Compound & Symmetry & System & measured & Theory & Remark & Result \\
\hline
Mo3ReS8 & Pmm2 & +1.5% uniaxial strain along [100] & - & PBE+D3(BJ) & - & density of states within about 0.4 eV of the Fermi level 0.255 states/eV per atom; energy relative to the unstrained cell 1.925 meV/atom; uniaxial stress, positive in tension 2.422 GPa \\
GePt8Si7 & #6 & - & - & DFT-PBE & - & density of states within about 0.4 eV of the Fermi level 0.249 states/eV per atom \\
β-Ge2Hg3K2S8 & - & - & - & DFT-PBEsol & - & mean electron effective mass 0.39 m_e \\
BiGa4Sb3 & #115 & - & - & DFT-HSE06 & doubtful: the k-mesh, or the interpolation on it, may be too coarse & theoretical band gap 0.2 eV \\
TlI & Fm-3m & - & TlI (Pm-3m): volume 36.99 Å³/atom (diffraction) & PBE+SOC & - & volume 45 Å³/atom \\
Al3LaO6 & #146 & - & - & PBE+D3 & - & mean electron effective mass 0.39 m_e \\
BaO6PbTi2 & #99 & - & - & DFT-PBE & doubtful & mean electron effective mass 0.77 m_e \\
gallium mononitride (GaN) & #194 & - & GaN (P63mc): volume 11.52 Å³/atom (diffraction) & PBE+D3(BJ) & - & volume 10 Å³/atom \\
CaH2O2 & - & 2D sheet, biaxial strain ε∥ = -1.5% & - & DFT-PBE & - & height between the outermost atoms 4.256 Å; shortest distance from Ca to its first shell of neighbours 2.368 Å; longest distance from Ca to its first shell of neighbours 2.368 Å \\
C3Ge4Sn & #156 & - & - & DFT (LDA) & - & density of states within about 0.2 eV of the Fermi level 0.165 states/eV per atom \\
AlGaIn2N4 & #7 & -0.8% equibiaxial strain in (001) & - & DFT-PBEsol & - & energy relative to the unstrained cell 2.115 meV/atom; mean in-plane stress, positive in tension -2.930 GPa \\
Cu4GdLaSn4 & #99 & - & - & PBE+U & - & net magnetic moment 0.7 μB/atom \\
HfMoN2 & Pnnm & +1% uniaxial strain along [010], other dimensions held & - & DFT-PBEsol & - & density of states within about 0.2 eV of the Fermi level 0.411 states/eV per atom; energy relative to the unstrained cell 2.257 meV/atom; uniaxial stress, positive in tension 7.193 GPa \\
CoCuSe2 & #156 & - & - & DFT-PBE & not the ground state & density 5.815 g/cm³; mean distance to the nearest neighbour 2.326 Å; lattice constant a 3.799 Å; lattice constant c 6.406 Å; mean distance from the Co site to its 4 nearest neighbours 2.316 Å \\
Ge2O8SiSn & #35 & - & - & DFT-PBE & - & theoretical smallest direct gap 1.798 eV \\
Fe2NiRu & #123 & external pressure of 20 GPa & - & TPSS & - & density of states within about 0.2 eV of the Fermi level 1.067 states/eV per atom; spin polarisation near the Fermi level -10.29 %; largest spin moment on one atom 2.193 μB \\
tin(IV) oxide (SnO2) & #137 & - & SnO2 (P42/mnm): volume 11.91 Å³/atom (diffraction) & revPBE & - & volume 12 Å³/atom \\
Bi2FeAlO6 & P4/mmm & at 6 GPa & - & optB88-vdW & - & density of states within about 0.2 eV of the Fermi level 0.325 states/eV per atom; spin polarisation near the Fermi level -60.19 % \\
FePt2Cu & Pmmm & +1% uniaxial strain along [010] & - & EAM (force field) & - & energy relative to the unstrained cell 0.391 meV/atom; uniaxial stress, positive in tension 1.000 GPa \\
AlGaS3 & #9 & +1.5% equibiaxial strain in (001) & - & PBE0@PBE & - & theoretical band gap 4.1 eV \\
GdLaO2Se & #156 & lattice parameters set to LaGdO2S values & - & DFT (LDA) & - & net magnetic moment 1.4 μB/atom \\
B5GaP6 & #157 & - & - & PET-OMat-S (machine-learned potential) & - & lowest optical phonon at the zone centre (negative if imaginary) 150.3 cm⁻¹ \\
ZnAl2 & I4/mcm & - & - & PET-OMAD-S (machine-learned potential) & - & volume 16 Å³/atom \\
Ca2AlTaO6 & I4/m & at 4 GPa & - & DFT (LDA) & - & change in volume -1.913 % \\
4H-carborundum & - & +3% equibiaxial strain in (0001) & - & DFT-PBE & - & energy relative to the unstrained cell 31.78 meV/atom; mean in-plane stress, positive in tension 15.30 GPa \\
LiAgPtSn & F-43m & - & - & DFT-PBEsol & - & elastic constant C44 59.80 GPa; Poisson's ratio (Hill average) 0.419 \\
cubic scandium(III) nitride & - & -2% equibiaxial strain in (001) & unstrained ScN (Fm-3m): volume 11.39 Å³/atom (diffraction) & PET-OMat-S (machine-learned potential) & - & volume 11 Å³/atom \\
CuNiTi2 & #11 & uniaxial strain ∥ [001]: +1.5% & - & DFT (LDA) & - & volume 13 Å³/atom \\
Al2AsP & #156 & +1.2% shear, axes [1-100] and [0001] & - & DFT-PBE & - & hole mass (harmonic mean over directions) 0.336 m_e \\
H2TiZr & #25 & - & - & TPSS & - & density of states within about 0.4 eV of the Fermi level 0.618 states/eV per atom \\
ZrSi5C2Ge4 & Pm & - & - & PW91 & doubtful: it includes the strain energy of another functional's geometry & formation energy 0.1 eV/atom \\
BInP2 & #156 & - & - & MACE-MPA-0 (machine-learned potential) & - & shear modulus (Hill average) 23.45 GPa; Young's modulus (Hill average) 63.31 GPa; elastic constant C11 83.99 GPa; elastic constant C12 40.84 GPa; elastic constant C13 69.54 GPa; elastic constant C33 181.7 GPa \\